We ran DFT (PBEsol) on monoclinic YCuSnS3 [P2_1/m] (+1.5% (001) biaxial strain) and found that its theoretical smallest valence-to-conduction band gap at the same k-point is 1.494 eV.
We ran DFT (PBEsol) on monoclinic Cs4Li3AgTi2Te8 [C2] (+1% (001) biaxial strain) and found that its direction-averaged hole mass mh (harmonic mean) is 0.710 mₑ, its strain energy is 0.550 meV/atom and its avg. in-plane stress (+ = tension) is 0.280 GPa.
When orthorhombic Mn3Co4Al [Cmcm] is calculated with r2SCAN meta-GGA, the cell volume per atom is 11.4 Å3/atom.
When hexagonal VPtGa [P6_3/mmc] is calculated with PET-OMat-S (machine-learned potential) (remark: not the ground state), the lowest zone-centre optic mode frequency (negative when imaginary) is 66.93 1/cm.
We ran rVV10 on hexagonal ZrVS2Se2 [P-6m2] and found that its cell volume per atom is 22.0 Å3/atom.
When trigonal In5GaSb6 [P3m1] (pressure: 2 GPa) is calculated with r2SCAN meta-GGA, the unit-cell parameter a is 4.512 Å, the length of lattice vector c is 22.36 Å, the ρ is 5.791 g/cm^3, the average distance from each atom to its closest neighbor is 2.756 Å, the shortest Ga nearest-neighbour distance is 2.649 Å and the longest Ga bond length in the first coordination shell is 2.717 Å.
When hexagonal Hf6MnAsP [P-6] (without spin polarization) is calculated with r2SCAN meta-GGA, the electronic density of states near the Fermi level (within about 0.4 eV) is 0.773 states/eV per atom.
When orthorhombic Zr3Pt3Al2Ga [Amm2] is calculated with WC, the electronic density of states near the Fermi level (within about 0.2 eV) is 0.335 states/eV per atom.
We ran MACE-MPA-0 (machine-learned potential) on NiFe3 [R-3m] and found that its cell volume per atom is 11.7 Å3/atom.
When orthorhombic CrFeH [Pmma] is calculated with HSE06 hybrid DFT, the theoretical VBM–CBM gap is 0.00 eV.
We ran DFT (PBEsol) on rhombohedral In4Al3Sb7 [R3m] (-1.5% (0001) biaxial strain) and found that its strain energy is 4.612 meV/atom and its avg. in-plane stress (+ = tension) is -1.550 GPa.
We ran HSE06 hybrid DFT on RbAgCu2H4 [F-43m] and found that its ρ is 5.039 g/cm^3, its average distance from each atom to its closest neighbor is 2.002 Å, its unit-cell parameter a is 7.534 Å and its average Ag-site bond length (20 nearest neighbors) is 3.179 Å.
When orthorhombic ordered CoZnSn0.5Si0.5 [Amm2] is calculated with PBEsol+DMFT, the max. long-lived d moment (PM state) is 0.128 μB, the maximum instantaneous local moment of a d shell is 1.317 μB and the QP mass enhancement is 1.278.
When trigonal Hf2TaV3C4 [P-3m1] is calculated with DFT (PBEsol) (remark: without LO-TO splitting), the highest Γ-point phonon frequency is 668 1/cm.
When monoclinic Pt2CuAl4 [C2/m] is calculated with PET-OMat-S (machine-learned potential), the B0 is 115 GPa.
When monoclinic Hf5Ir [C2/m] is calculated with DFT-LDA, the cell volume per atom is 19.0 Å3/atom.
We ran optB88-vdW on V3MnGa2C2 [P-3m1] (P-3m1 order with 17% unlike pairs) and found that its electronic density of states near the Fermi level (within about 0.4 eV) is 0.619 states/eV per atom, its degree of spin polarisation around EF is 4.36 % and its largest local spin magnetic moment μ_spin is 2.320 μB.
We ran SevenNet-l3i5 (machine-learned potential) on triclinic CsBH2F2 [P1] and found that its formation enthalpy is -1.72 eV atom⁻¹.
When Mo4Cu3Ni3 [P3m1] is calculated with optPBE-vdW, the electronic density of states near the Fermi level (within about 0.2 eV) is 0.852 states/eV per atom.
When tetragonal Y2Mn3CoSi4 [P-4m2] is calculated with SevenNet-l3i5 (machine-learned potential) (remark: without LO-TO splitting), the highest Γ-point phonon frequency is 376 1/cm.
We ran HSE06 hybrid DFT on orthorhombic Ti5Cd3 [Cmmm] and found that its cell volume per atom is 18.1 Å3/atom.
When monoclinic ordered Li2Sn0.5Si0.5S3 [Cm] is calculated with r2SCAN meta-GGA (remark: doubtful), the me* is 0.43 mₑ.
We ran r2SCAN meta-GGA on orthorhombic Mg2AlSbN4 [Pmn2_1] (uniaxial [001] strain of +1.5%, laterally clamped) and found that its direction-averaged hole mass mh (harmonic mean) is 1.405 mₑ, its strain energy is 2.115 meV/atom and its stress along the uniaxial loading direction (positive for tension) is 3.837 GPa.
We ran DFT (PBEsol) on tetragonal Be4ZnS5 [I-4m2] and found that its direction-averaged hole mass mh (harmonic mean) is 0.517 mₑ.
When Ag5Sn [R32] is calculated with LDA (VWN), the electronic density of states near the Fermi level (within about 0.2 eV) is 0.276 states/eV per atom.
In experiments on Lu2Mn2O7 (Fd-3m) at ambient pressure, the saturation moment per atom is 0.4727 μB (powder, 5 K, magnetization versus field). When Lu2Mn2O7 [Fd-3m] (at 4 GPa) is calculated with TASK, the magnetic moment per atom is 0.55 μ_B/atom.
When WNiAl [Cmmm] is calculated with SevenNet-l3i5 (machine-learned potential) (remark: doubtful: it relaxed to a cell whose proportions differ from the given one's by over 8%), the lowest zone-centre optic mode frequency (negative when imaginary) is 109.0 1/cm.
We ran r²SCAN+rVV10 on trigonal V2W4C3N3 [P3m1] and found that its cell volume per atom is 9.8 Å3/atom.
When trigonal Fr3HF2 [P-3m1] is calculated with HSEsol, the cell volume per atom is 29.4 Å3/atom.
We ran r2SCAN meta-GGA on NbW3Se7Te [P3m1] (-1.5% uniaxial strain along [1-100]) and found that its electronic density of states near the Fermi level (within about 0.4 eV) is 0.261 states/eV per atom.
When trigonal Li2TcF6 [P-3m1] is calculated with PET-MAD-S 1.6 (machine-learned potential) (remark: without LO-TO splitting), the highest Γ-point phonon frequency is 635 1/cm.
When monoclinic Ir6CoNi [C2/m] (120° magnetic spiral) is calculated with SOGGA, the magnetic moment per atom is 0.00 μ_B/atom.